How well do first-principles methods describe C10H8O3 (P-1)?

### Volume
| source | value | notes |
|---|---|---|
| r2SCAN+rVV10 | 8.93 Å³/atom | calculated |
| lab | 9.36 Å³/atom | 100 K, diffraction |